Calculated properties

A15 Nb3Rh, +0.8% biaxial strain in the (001) plane; PBEsol; mean atomic volume: 16.8 Å3/atom; vs measured: unstrained Nb3Rh (Pm-3n): volume 16.73 Å³/atom (diffraction)
Co1 Mn1 Ti1 (Imma, No. 74); SevenNet-0 (machine-learned potential); mean atomic volume: 12.3 Å3/atom
CuSnO2 (P4mm); LDA (remark: doubtful: it relaxed to a cell whose proportions differ from the given one's by over 8%); mean atomic volume: 13.7 Å3/atom
Ba1 Ni1 O1 Se1 (Cmcm, No. 63), +1% uniaxial strain along [100]; PBE; mean atomic volume: 20.6 Å3/atom
ordered Sn0.5Si0.5O2 (C2, No. 5), at 2 GPa; PET-OMat-S (machine-learned potential); mean atomic volume: 17.0 Å3/atom
ordered W0.5Mo0.5N (Pmm2, No. 25), +0.75% uniaxial strain along [010]; SevenNet-l3i5 (machine-learned potential); mean atomic volume: 10.4 Å3/atom
4H-ZnSe; PBE; mean atomic volume: 23.6 Å3/atom; vs measured: ZnSe (F-43m): volume 22.55 Å³/atom (diffraction)
ZnS (P63mc), +4.5% biaxial strain in the (0001) plane; Stillinger-Weber (force field); mean atomic volume: 20.6 Å3/atom; vs measured: unstrained ZnS (10-layer polytype, P63mc): volume 19.76 Å³/atom (diffraction)
A15 V3Ga (Pm-3n, No. 223); MS2; mean atomic volume: 13.3 Å3/atom
Cl5 Cs3 Zn1 (I4/mcm, No. 140), -3% uniaxial strain along [110]; MACE-MPA-0+D3(BJ) (machine-learned potential); mean atomic volume: 34.1 Å3/atom; vs measured: unstrained Cl5 Cs3 Zn1 (I4/mcm): volume 34.39 Å³/atom (292 K, diffraction)
Cu (Fm-3m), at 12 GPa; GFN1-xTB (tight binding); mean atomic volume: 12.4 Å3/atom; vs measured: Cu (Fm-3m) at ambient pressure: volume 11.60 Å³/atom (diffraction)
delafossite-type CuTaN2, +1.2% biaxial strain in the (0001) plane; MACE-MPA-0 (machine-learned potential); mean atomic volume: 13.0 Å3/atom; vs measured: unstrained CuTaN2 (R-3m): volume 12.38 Å³/atom (293 K, diffraction)
Al3 Pt2 (P-3m1, No. 164); optB86b-vdW; mean atomic volume: 16.1 Å3/atom
In2 O6 W1 (P42/mnm, No. 136); PET-MAD-S 1.6 (machine-learned potential); mean atomic volume: 12.3 Å3/atom
Ga (Cmce, No. 64), at 2 GPa; PBE; mean atomic volume: 19.5 Å3/atom; vs measured: Ga (Cmce) at ambient pressure: volume 19.47 Å³/atom (diffraction)
TaNbV2O10 (Pm); PET-OMAD-S (machine-learned potential); mean atomic volume: 12.9 Å3/atom